DFT results

| formula | symmetry | system | theory | remark | result | experiment |
|---|---|---|---|---|---|---|
| ordered Rb0.5Li0.5PbCl3 | P4/mmm | - | PBE | - | electron effective mass 0.30 m_e | - |
| Mn3VTaO9 | P2_1 | - | PBE+U | - | magnetic moment 0.9 μB/atom | - |
| Cd4S3Se | Cm | at 6 GPa | PBE+D3(BJ) | - | volume 24 Å³/atom | - |
| Pb2ZrNbO6 | Fm-3m | - | PBE | - | lattice constant a 8.255 Å; density 8.201 g/cm³; mean distance to the nearest neighbour 2.209 Å; shortest distance from Pb to its first shell of neighbours 2.919 Å; longest distance from Pb to its first shell of neighbours 2.919 Å | - |
| Sr2TiTaO6 | P4/mmm | (001) plane strained biaxially by +1.5% | PBEsol | - | calculated band gap 0.0 eV | - |
| zinc-blende CdTe | F-43m | - | PBE | - | birefringence (extraordinary less ordinary index) 0.000 | - |
| HfZrGe2O8 | I-4m2 | - | PBE | - | density 6.279 g/cm³; mean distance to the nearest neighbour 1.826 Å; lattice constant a 6.744 Å; lattice constant c 6.314 Å; mean distance from the Ge site to its 4 nearest neighbours 1.764 Å | - |
| Ba4MgCdSn2 | R-3m | - | SevenNet-0 (machine-learned potential) | - | bulk modulus 20 GPa | - |
| MgO2 | Pa-3 | +1% biaxial strain in the (110) plane | PET-MAD-S 1.6 (machine-learned potential) | - | energy relative to the unstrained cell 1.600 meV/atom; mean in-plane stress, positive in tension 2.692 GPa | - |
| La2ScRuO6 | P4/mmm | - | PBEsol | - | density of states within about 0.2 eV of the Fermi level 0.336 states/eV per atom | - |
| La3Pt3As4 | I-43d | - | r²SCAN | - | formation energy -1.2 eV/atom | - |
| kyanite (Al2SiO5) | - | uniaxial strain ε = +3% along [001] | r²SCAN | - | calculated smallest direct gap 6.535 eV | unstrained Al2SiO5 (kyanite, P-1): band gap = 9.4 eV (300 K, normal-incidence specular reflectance) |
| SnSe | - | nanosheet | HSE03 | - | electron affinity 3.3 eV | - |
| ScCu2GaO4 | P-3m1 | - | MACE-MPA-0 (machine-learned potential) | - | bulk modulus 131 GPa | - |
| ordered In0.5Ga0.5N | P3m1 | (10-10) plane strained biaxially by +2% | GW (G0W0@PBE) | - | calculated band gap 0.5 eV | In0.5Ga0.5N (alloy, wurtzite, P63mc): band gap = 1.75 eV (film, 295 K, optical absorption) |
| YScGaN3 | Cm | - | PBE | doubtful: it includes the strain energy of another functional's geometry | formation energy -1.1 eV/atom | - |